Computed values

According to DFT (LDA), GeH<sub>4</sub> (P2<sub>1</sub>2<sub>1</sub>2<sub>1</sub>) has an average volume per atom of 10.4 Å^3/atom. At the vdW-DF3-opt2 level, Ru2NiAl2 (I4mm) (-1.2% uniaxial strain along [001]) shows a near-Fermi-level density of states (DOS, window half-width ≈ 0.2 eV) of 1.087 states/eV per atom. At the DFT-r2SCAN level, Ag<sub>3</sub>Cd (Pm-3m) (at the lattice parameters of Ag<sub>3</sub>In) (remark: doubtful) shows a Fermi-surface average of v<sub>F</sub> of 13.21 10⁵ m/s. At the DFT-PBEsol level, Ti<sub>3</sub>Ga<sub>4</sub> (Immm) (uniaxial strain ε = +1% along [100]) shows a calculated electronic band gap of 0.00 eV. At the DFT-PBEsol level, Fr2TeCl6 (Fm-3m) (remark: without LO-TO splitting) shows a highest Γ-point phonon frequency of 277 cm⁻¹. According to PET-OMat-S (machine-learned potential), Cs5CoSO2 (P4/mmm) has an average volume per atom of 37.1 Å^3/atom. According to r²SCAN+D3(BJ), C<sub>2</sub>H<sub>3</sub>N (P2<sub>1</sub>/c) has an average volume per atom of 9.7 Å^3/atom. In experiments on it, the volume is 9.72 Å³/atom (293 K, diffraction). According to MACE-MPA-0 (machine-learned potential), SrPbHgO2Cl2 (Cm) has an E<sub>form</sub> of -1.67 eV atom⁻¹. At the DFT-HSE06 level, Zn2HgSe3 (P1) (on the lattice of Zn2HgS3) shows a calculated electronic band gap of 1.37 eV. At the LDA+U level, Ba<sub>2</sub>MgHgO<sub>4</sub> (P2/m) shows an electron effective mass of 0.59 m_e. According to MACE-MPA-0 (machine-learned potential), BiScO<sub>3</sub> (R3c) has an average volume per atom of 14.2 Å^3/atom. When BiScO3 (C2) is measured, the volume is 13.73 Å³/atom (diffraction). According to BEEF-vdW, LaMnGe (P4/nmm) has a near-Fermi-level density of states (DOS, window half-width ≈ 0.2 eV) of 0.862 states/eV per atom, a spin polarization near the Fermi level of -66.59 % and a maximum atom-resolved spin moment of 2.204 μ_B. In experiments on it, the ordered moment is 2.41 μB (for Mn, 280 K, neutron powder diffraction). At the PBE0 level, CuAs<sub>2</sub>O<sub>4</sub> (P4<sub>2</sub>/mbc) (biaxial ε<sub>∥</sub> = +1.5%, (110) plane) shows a calculated electronic band gap of 4.23 eV. At the MS1 level, HfSnPt<sub>2</sub>Se<sub>8</sub> (C2/m) (remark: doubtful: it includes the strain energy of another functional's geometry) shows an E<sub>form</sub> of -0.59 eV atom⁻¹. According to DFT-HSE06, alpha-WSnO<sub>4</sub> ([010], [001] shear strain component = +1.2%) (remark: doubtful: the differences between the cells may be largely numerical noise or rounding) has a calculated electronic band gap of 2.17 eV. In experiments on unstrained WSnO4 (α (orthorhombic), Pnna), the band gap is 1.7 eV (indirect, approximate). According to HSEsol, Co<sub>4</sub>SiGe (Pmc2<sub>1</sub>) (remark: doubtful: the cell isn't fully relaxed) has a calculated electronic band gap of 0.00 eV. According to PET-OMAD-S (machine-learned potential), YZrPt2 (P4/mmm) has a B<sub>0</sub> of 127 GPa. According to DFT-HSE06, PdPtNi<sub>4</sub>B<sub>2</sub> (Amm2) ((001)-plane biaxial strain: +1.6%, cell clamped out of plane) (remark: doubtful: it relaxed to a cell whose proportions differ from the given one's by over 8%) has a near-Fermi-level density of states (DOS, window half-width ≈ 0.2 eV) of 0.333 states/eV per atom, an E<sub>strain</sub> of 7.910 meV atom⁻¹ and a ⟨σ<sub>∥</sub>⟩ (tension positive) of 7.258 GPa. At the DFT-r2SCAN level, Cs2TlBr3 (Immm) shows a lowest zone-center optical phonon frequency (negative if imaginary) of -28.14 cm⁻¹. At the optB88-vdW level, CdGa2O4 (P-42m) (remark: doubtful) shows a hole effective mass m<sub>h</sub>* harmonically averaged over directions of 0.765 m_e. At the DFT-PBEsol level, rock salt SrO shows a ν<sub>VRH</sub> of 0.238, a longitudinal wave velocity of the polycrystalline aggregate of 5.825 km/s, a transverse elastic wave velocity in the polycrystal of 3.415 km/s and a Debye temperature from elastic wave velocities of 440.0 K. When it is measured, the Poisson's ratio is 0.235 (isotropic average of measured elastic constants), the longitudinal speed of sound is 5.77 km/s (rock salt, polycrystal), the transverse speed of sound is 3.43 km/s (300 K, Hill average of single-crystal elastic constants) and the Debye temperature is 446 K (rock salt, calorimetric, from very high temperature heat capacity). At the r²SCAN+D3(BJ) level, Cs<sub>2</sub>GeCl<sub>5</sub>Br (I4mm) (remark: doubtful) shows a hole effective mass m<sub>h</sub>* harmonically averaged over directions of 1.799 m_e. According to AM05, YFe<sub>2</sub>Al<sub>2</sub> (I4/mmm) (FM spin arrangement) has a net spin moment of 0.28 μB/atom. According to rev-vdW-DF2, Hf<sub>2</sub>S<sub>2</sub>SeTe (Cm) (P = 2 GPa) has a near-Fermi-level density of states (DOS, window half-width ≈ 0.2 eV) of 0.113 states/eV per atom. At the DFT-PBEsol level, CoPt<sub>4</sub>Zn (P4/mmm) shows a cell length a of 2.736 Å, a lattice parameter c of 11.21 Å, a density of 17.92 g cm⁻³ and an average nearest-neighbor distance of 2.626 Å. According to DFT-PBEsol, Mn<sub>7</sub>Ni (Pmmm) (biaxial ε<sub>∥</sub> = +3%, (001) plane) (remark: doubtful) has a near-Fermi-level density of states (DOS, window half-width ≈ 0.2 eV) of 1.269 states/eV per atom, a spin polarization near the Fermi level of 8.59 %, a maximum atom-resolved spin moment of 1.902 μ_B, an E<sub>strain</sub> of 12.66 meV atom⁻¹ and a ⟨σ<sub>∥</sub>⟩ (tension positive) of 5.596 GPa. According to MS-B86bl, Ta3NbCo8Ga4 (Pm-3m) (spins alternating (110) planes) has a net spin moment of 0.00 μB/atom. According to SOGGA, Ta2GaC MAX phase (P63/mmc) has an average volume per atom of 13.9 Å^3/atom. At the DFT-PBEsol level, Cd<sub>2</sub>GeSiN<sub>4</sub> (I-42m) shows an average volume per atom of 12.4 Å^3/atom. At the LAK level, Cu<sub>2</sub>ZnO<sub>4</sub> (Fd-3m) shows a net spin moment of 0.57 μB/atom. At the MACE-MPA-0 (machine-learned potential) level, Nb<sub>5</sub>Se<sub>4</sub> (I4/m) (biaxial ε<sub>∥</sub> = +1%, (110) plane) shows an average volume per atom of 19.2 Å^3/atom. According to DFT-PBEsol, Li2SiWO6 (R-3) (R-3 order with 100% unlike pairs) has an E<sub>form</sub> of -2.37 eV atom⁻¹.